Simulation summary

InB3NP3 (Pm), at 12 GPa by HSE06 hybrid DFT => density of states within about 0.2 eV of the Fermi level 0.154 states/eV per atom
CaTe (Pm-3m) by r2SCAN50 => theoretical band gap 2.48 eV; vs observed: CaTe (Fm-3m): optical gap 4.1 eV
monoclinic aluminum orthoniobate, -0.75% uniaxial strain along [010] by WC (remark: doubtful) => hole mass (harmonic mean over directions) 2.901 m_e
magnesium boronitride (P63/mmc) by PET-OMat-S (machine-learned potential) => bulk modulus 100 GPa
Cr3V3Ge2 (R32) by PET-OMat-S (machine-learned potential) => elastic constant C44 106.7 GPa, Poisson's ratio (Hill average) 0.276, longitudinal speed of sound in a polycrystal 6.816 km/s, transverse speed of sound in a polycrystal 3.794 km/s, elastic Debye temperature 539.3 K
MgSc2Se2Te2 (C2) by DFT (PBEsol) => shear modulus (Hill average) 6.77 GPa, Young's modulus (Hill average) 18.29 GPa, Poisson's ratio (Hill average) 0.351, longitudinal speed of sound in a polycrystal 2.740 km/s, transverse speed of sound in a polycrystal 1.313 km/s
Ga4ZnMnO8 (F-43m), +2% biaxial strain in the (111) plane by DFT (PBEsol) => theoretical band gap 0.38 eV
ordered HfNiSi0.5Ge1.5 (Amm2) by DFT (PBEsol) => formation energy -0.50 eV/atom
ordered Hf0.5Ti0.5Si0.5Ge0.5 (P21/m) by r2SCAN meta-GGA => formation energy -0.73 eV/atom
MgZn4SSe4 (R3m), +0.75% biaxial strain in the (10-10) plane by WC => theoretical smallest direct gap 1.461 eV
Sr2PtCd3Ga4 (P-4m2) by DFT (PBEsol) => formation energy -0.40 eV/atom
AlB4N5 (I-4m2), -1.5% biaxial strain in the (100) plane, other dimensions held by DFT (PBEsol) => mean electron effective mass 0.50 m_e
Al3Au8CoTi4 (P4/mmm), at 8 GPa by optB86b-vdW => net magnetic moment 0.27 μB/atom
PtZr3Hf3Sb2 (P-62m) by MS0 => volume 21.2 Å³/atom
Hg2SiTe4 (I-42m) by r2SCAN meta-GGA => formation energy -0.15 eV/atom
dicobalt carbide (Pbcn), on the lattice of Co2N by DFT (PBEsol) => elastic Debye temperature 563.9 K
Pd2GdSi2 (I4/mmm), -3% uniaxial strain along [001] by HSE06 hybrid DFT => theoretical band gap 0.00 eV
Pd2Fe5Cr (I4/mmm), on the lattice of CrFe5Cu2 by v2-sregTM (remark: doubtful) => net magnetic moment 0.85 μB/atom
Al3PtFe2 (P4/mmm), -2% uniaxial strain along [100] by SOGGA => density of states within about 0.2 eV of the Fermi level 0.694 states/eV per atom, spin polarisation near the Fermi level -41.92 %, largest spin moment on one atom 0.287 μB, energy relative to the unstrained cell 1.763 meV/atom, uniaxial stress, positive in tension -2.611 GPa
cadmium diarsenide (I4122), +2% biaxial strain in the (110) plane, other dimensions held by r2SCAN+D3(BJ) => median energy of the optical transitions 3.222 eV
TiZr2Ge (Cmcm) by r2SCAN meta-GGA => formation energy -0.39 eV/atom
Sb2S2Se (Pnnm) by PET-OMAD-S+D3(BJ) (machine-learned potential) => bulk modulus 44 GPa
La9Fe2Sn3 (P-3m1) by DFT (PBEsol) => density of states within about 0.4 eV of the Fermi level 0.780 states/eV per atom
CdMgGe (F-43m), +2.25% uniaxial strain along [111] by r2SCAN meta-GGA => energy relative to the unstrained cell 3.185 meV/atom, uniaxial stress, positive in tension 2.062 GPa
Ni8Ir (I4/mmm) by HSEsol => density of states within about 0.2 eV of the Fermi level 0.268 states/eV per atom, spin polarisation near the Fermi level -23.33 %, largest spin moment on one atom 1.037 μB
ordered Ba0.75Ca0.25S (Pmma) by DFT-LDA (remark: doubtful: it includes the strain energy of another functional's geometry) => energy relative to the P4/mmm order -2.192 meV/atom
Hg2Cd2S3Te (Cm) by SevenNet-l3i5 (machine-learned potential) => volume 28.9 Å³/atom
CoOs3V4 (P4/mmm) by r2SCAN meta-GGA => theoretical band gap 0.00 eV
NbTiSrNaO6 (F-43m) by mBJ (remark: doubtful) => hole mass (harmonic mean over directions) 1.749 m_e
LaCmBr3Cl3 (P-6), +3% uniaxial strain along [11-20], other dimensions held by DFT (PBEsol) => theoretical band gap 2.51 eV
ordered Co3Si0.5Ge1.5 (Cm), -3.6% uniaxial strain along [001], other dimensions held by r2SCAN meta-GGA => uniaxial stress, positive in tension -13.66 GPa
BaCeCo2O6 (P4/mmm), at 4 GPa by DFT (PBEsol) => density of states within about 0.2 eV of the Fermi level 0.785 states/eV per atom, spin polarisation near the Fermi level -63.98 %